Calculated properties

Crystal & Symmetry & System & measured & Method & B$_0$ [GPa] \\
\hline
B4PN3 & P-43m & - & - & GFN1-xTB (tight binding) & 293 \\
fcc Sr & - & - & bulk modulus = 11.7 GPa & SevenNet-l3i5 (machine-learned potential) & 10 \\
AlInAsSb & P3m1 & - & - & DFT-PBEsol & 54 \\
cubic ZnTe & - & external pressure of 1 GPa & ZnTe (F-43m) at ambient pressure: bulk modulus = 51 GPa & DFT-PBEsol & 55 \\
GaYScN$_3$ & P3m1 & - & - & DFT-PBEsol & 195 \\
B2 YIr & Pm-3m & - & - & DFT-PBEsol & 144 \\
marcasite-type FeP2 & Pnnm & - & - & DFT-PBEsol & 201 \\
rutile SnO$_2$ & P4$_2$/mnm & - & bulk modulus = 218 GPa (rutile, K' fixed at 7) & DFT-PBEsol & 192 \\
ZrSiC$_2$ & P3m1 & - & - & PET-OMAD-S (machine-learned potential) & 157 \\
fluorite-type Sn$_2$Pt & - & - & - & PET-OMAD-S (machine-learned potential) & 93 \\
In$_2$IrLi & Fm$\bar{3}$m & - & - & DFT-PBEsol & 119 \\
rocksalt RbBr & Fm$\bar{3}$m & - & bulk modulus = 13 GPa (polycrystal, 298 K) & DFT (LDA) & 18 \\